Calculated properties

Within r²SCAN+rVV10, Li3Cu2Cr5Se10 in R3m is found to have a volume of 18.4 Å³ per atom.

In experiments on TaMn2 (P63/mmc), the volume is 13.26 Å³/atom (diffraction). TaMn2 in P63/mmc (NSP calculation) was studied in r2SCAN meta-GGA, where its volume equals 12.8 Å³ per atom.

Within r2SCAN meta-GGA, CuScTe2 in C2/m is found to have a volume of 25.6 Å³ per atom.

Within r2SCAN meta-GGA, Li2MoNF5 in P-1 is found to have a volume of 13.4 Å³ per atom.

Within r2SCAN meta-GGA, Li3BiF6 in Cmc21 is found to have a volume of 10.4 Å³ per atom.

ZnAlPSe in Pmn21 was studied in r2SCAN meta-GGA, where its volume equals 21.5 Å³ per atom.

Within r²SCAN+rVV10, RbTaS3 in Cmc21 is found to have a volume of 25.7 Å³ per atom.

Rb4N5S2(N3) in Pmm2 was studied in r²SCAN+rVV10, where its volume equals 22.7 Å³ per atom.

Within r2SCAN meta-GGA, Tc3N2 in R-3m is found to have a volume of 10.5 Å³ per atom.

In the lab, MnF3 (C2/c) shows a volume of 12.55 Å³/atom (diffraction). Within HSE06 hybrid DFT, MnF3 in C2/m is found to have a volume of 13.9 Å³ per atom.

Co7Al in P-6m2 was studied in r2SCAN meta-GGA, where its volume equals 10.9 Å³ per atom.

PbCdTeO6 in P42nm was studied in r²SCAN+rVV10, where its volume equals 13.0 Å³ per atom.

RuOCl3 in P42/mnm was studied in r²SCAN+rVV10, where its volume equals 20.2 Å³ per atom.

Within r2SCAN meta-GGA, LuYF6 in P-6m2 is found to have a volume of 11.3 Å³ per atom.

Ca2Cr2O5 in Ima2 was studied in r²SCAN+U, where its volume equals 12.2 Å³ per atom.

Experiment gives RbZn4P3 (P4/mmm) a volume of 20.74 Å³/atom (200 K, diffraction). Within LAK, RbZn4P3 in R-3m is found to have a volume of 21.4 Å³ per atom.

Within r2SCAN meta-GGA, KPtIn4 in P4/mmm is found to have a volume of 31.4 Å³ per atom.

Within r²SCAN+rVV10, Ag3Au5S4 in P1 is found to have a volume of 20.3 Å³ per atom.

NaAgHg2F6 in R3 was studied in r2SCAN meta-GGA, where its volume equals 14.8 Å³ per atom.

Within r²SCAN+rVV10, K2CrCl4 in P4/mmm is found to have a volume of 28.8 Å³ per atom.

As measured, CsNaS (P4/nmm) has a volume of 30.43 Å³/atom (diffraction). Within r2SCAN meta-GGA, CsNaS in P213 is found to have a volume of 33.9 Å³ per atom.

In experiments on CuCl (P63mc), the volume is 21.25 Å³/atom (diffraction). CuCl-IV was studied in r2SCAN meta-GGA, where its volume equals 17.3 Å³ per atom.

When CaMnSn (P4/nmm) is measured, the volume is 25.13 Å³/atom (diffraction). CaMnSn in P4/nmm was studied in r2SCAN meta-GGA, where its volume equals 25.1 Å³ per atom.

KBePdF5 in C2/c was studied in r2SCAN meta-GGA, where its volume equals 14.1 Å³ per atom.